NiAs-type MgTe (space group P63/mmc), +0.5% biaxial strain in the (0001) plane by evGW0@r2SCAN → calculated lowest direct bandgap 3.236 eV [observed: unstrained MgTe (F-43m): band gap 3.5 eV (quoted in the Experimental column of Table 1)]
ordered AuAl0.5Ga0.5S2 (space group I-4, no. 82), constrained to the Ag2AlGaS4 lattice by DD-RSH-CAM → calculated lowest direct bandgap 1.787 eV
Y2MgTe4 (space group R-3m, no. 166), constrained to the MgBi2Te4 lattice by HSE06+D3 → calculated lowest direct bandgap 2.630 eV
TaNaN2 (space group I-42d, no. 122) by PBE0-1/3 → calculated lowest direct bandgap 5.127 eV